| Crystal | Symmetry | System | Functional | Remark | Result | observed |
|---|---|---|---|---|---|---|
| monoclinic Cd4MgSeTe4 | Cm, #8 | neutral native Mg interstitial, 30-atom cell | M06-HF | doubtful | computed max. energy gap near E_F 4.552 eV | - |
| delafossite YCuO2 | R-3m | Nb substituting for Cu, 25% Nb | DD-RSH-CAM | doubtful: the cells may differ in a second way, such as a distortion that only some of them made, so their differences needn't come from the stated change | computed max. energy gap near E_F 0.662 eV; computed E_gap (HOMO-LUMO) 0.662 eV; maximum spin magnetic moment on a single atom 0.912 μ_B | undoped YCuO2 (phase not stated): optical gap 3.5 eV |
| orthorhombic AlAgO2 | - | Se-for-Al substitution, 1 in 8 | HSE06 | - | computed max. energy gap near E_F 2.029 eV; computed E_gap (HOMO-LUMO) 0.000 eV | undoped AlAgO2 (Pna21): band gap 2.95 eV (powder) |
| Nb3TeCl7 | - | free-standing 2D crystal | HSE06 | - | computed max. energy gap near E_F 1.679 eV; computed E_gap (HOMO-LUMO) 1.679 eV | - |
| orthorhombic TiCa2O4 | Fddd, #70 | neutral missing O atom, 28-atom cell | DD-PBE0 | - | computed max. energy gap near E_F 3.470 eV; computed E_gap (HOMO-LUMO) 3.167 eV | - |
| eulytite (Bi4Si3O12) | - | S-for-O substitution, 1 in 24 | r2SCAN+D4 | - | computed max. energy gap near E_F 3.922 eV; computed E_gap (HOMO-LUMO) 3.922 eV | undoped Bi4Si3O12 (I-43d): optical gap 4.35 eV (single crystal, transmission cut-off wavelength) |
| cubic InN | - | Au-for-In substitution, 1 in 27 | HSE06 | doubtful: the moment doesn't fit the electron count, so bands are partly filled on this k-mesh | computed max. energy gap near E_F 0.389 eV; computed E_gap (HOMO-LUMO) 0.000 eV; total spin magnetic moment of the cell 2.25 μ_B; maximum spin magnetic moment on a single atom 0.516 μ_B | undoped InN (zincblende, F-43m): band gap 0.61 eV (direct) |
| monoclinic PtBr2I2 | C2/m, #12 | - | DD-RSH-CAM | - | computed max. energy gap near E_F 0.917 eV; computed E_gap (HOMO-LUMO) 0.917 eV | - |
| cristobalite-like GeSe2 | I-42d, #122 | Re-for-Ge substitution, 1 in 10 | vdW-DF2 | - | computed max. energy gap near E_F 0.314 eV; computed E_gap (HOMO-LUMO) 0.177 eV | undoped GeSe2 (amorphous): optical gap 2.2 eV (optical absorption) |
| monoclinic Ge4STe3 | Cm, #8 | neutral missing S atom (site 1 of 2), 32-atom cell | HISS+SOC | - | computed max. energy gap near E_F 0.668 eV; computed E_gap (HOMO-LUMO) 0.668 eV | - |
| monoclinic Sn2TiZr2Se10 | C2/m, #12 | neutral Ti on the Zr site, 30-atom cell | r2SCAN+D3(BJ) | - | computed max. energy gap near E_F 0.301 eV; computed E_gap (HOMO-LUMO) 0.301 eV | - |
| trigonal Ga3In3Sc2N8 | P3m1, #156 | neutral Sc on the In site (site 3 of 3), 48-atom cell | HSE06 | - | computed max. energy gap near E_F 1.846 eV; computed E_gap (HOMO-LUMO) 1.846 eV | - |